{"formula": "LiAgTaNbO6", "sg": "R3, rhombohedral", "case": "+1% strain applied along the [1-100] axis", "xc": "DFT (PBEsol)", "strain-induced change in total energy [meV atom⁻¹]": 0.483, "axial stress under uniaxial loading (tensile positive) [GPa]": 1.508}
{"formula": "L21 AuAgZn2", "xc": "SCAN", "density of electronic states g(E) within roughly 0.2 eV on either side of the Fermi level [states/eV per atom]": 0.234, "average vF [10⁵ m/s]": 14.48}
{"formula": "GaAs", "sg": "P6_3/mmc, hexagonal", "xc": "rev-vdW-DF2", "remark": "doubtful", "c lattice constant [Å]": 7.460}
{"formula": "Al4SbAs3", "sg": "P-43m, cubic", "case": "+1.5% biaxial strain parallel to (001)", "xc": "PET-OMAD-S+D3(BJ) (machine-learned potential)", "strain-induced change in total energy [meV atom⁻¹]": 3.076, "mean biaxial stress (tension positive) [GPa]": 1.357}
{"formula": "Ga4TeSeS2", "sg": "P3m1, trigonal", "xc": "MACE-MPA-0+D3(BJ) (machine-learned potential)", "volume per atom [Å3/atom]": 23.8}
{"formula": "Ba2SnPbO6", "sg": "Fm-3m, cubic", "xc": "r2SCAN meta-GGA", "volumetric mass density [g/cm^3]": 7.717, "average nearest-neighbor distance ⟨dNN⟩ [Å]": 2.254, "unit-cell parameter a [Å]": 8.432, "average Ba-site bond length (12 nearest neighbors) [Å]": 2.982}
{"formula": "SnGeSiO6", "sg": "P2", "xc": "HSE06@PBE", "calculated electronic band gap [eV]": 4.52}
{"formula": "Pb", "sg": "Im-3m", "xc": "PBEsol+D3(BJ)", "volume per atom [Å3/atom]": 28.3, "experiment": "Pb (Fm-3m): volume = 30.33 Å³/atom (diffraction)"}
{"formula": "CdHg3Zn2O6", "sg": "P3m1, trigonal", "case": "under 12 GPa pressure", "xc": "BLYP", "volume per atom [Å3/atom]": 14.8}
{"formula": "InAl2As2Sb", "sg": "Imm2, orthorhombic", "case": "+1.6% strain along the [010] axis, no transverse cell relaxation", "xc": "LAK", "calculated Eg^dir [eV]": 1.122}
{"formula": "CaMn4O8", "sg": "R-3m", "case": "+1% biaxial strain in the (0001) plane, other dimensions held", "xc": "DFT (PBEsol)", "average nearest-neighbor distance ⟨dNN⟩ [Å]": 1.953, "minimum first-shell coordination distance d_min of O [Å]": 1.902, "longest O–neighbour distance in the first coordination sphere [Å]": 1.945}
{"formula": "PI3", "sg": "R-3, rhombohedral", "case": "-1% strain applied along the [1-100] axis", "xc": "rev-vdW-DF2", "volume per atom [Å3/atom]": 36.6}
{"formula": "Sb2Se2Te", "case": "free-standing 2D crystal, isotropic in-plane strain of +4.5%", "xc": "PET-OMAD-S (machine-learned potential)", "lowest optical-branch frequency at the BZ center (negative for an imaginary mode) [cm-1]": 43.80}
{"formula": "NbMoS4", "sg": "P-6m2, hexagonal", "case": "+4.5% biaxial strain parallel to (0001)", "xc": "DFT (PBE)", "density of electronic states g(E) within roughly 0.2 eV on either side of the Fermi level [states/eV per atom]": 0.490}
{"formula": "NiAs-type TiTe", "xc": "r2SCAN meta-GGA", "density of electronic states g(E) within roughly 0.2 eV on either side of the Fermi level [states/eV per atom]": 0.744, "average vF [10⁵ m/s]": 2.102}
{"formula": "hexagonal Gd2O3", "case": "-4.5% strain applied along the [1-100] axis", "xc": "DFT (PBEsol)", "unit-cell parameter a [Å]": 3.607, "c lattice constant [Å]": 5.914, "volumetric mass density [g/cm^3]": 8.724, "average nearest-neighbor distance ⟨dNN⟩ [Å]": 2.255, "minimum first-shell coordination distance d_min of Gd [Å]": 2.213, "longest Gd–neighbour distance in the first coordination sphere [Å]": 2.662, "experiment": "unstrained Gd2O3 (Ia-3): density = 7.61 g/cm³"}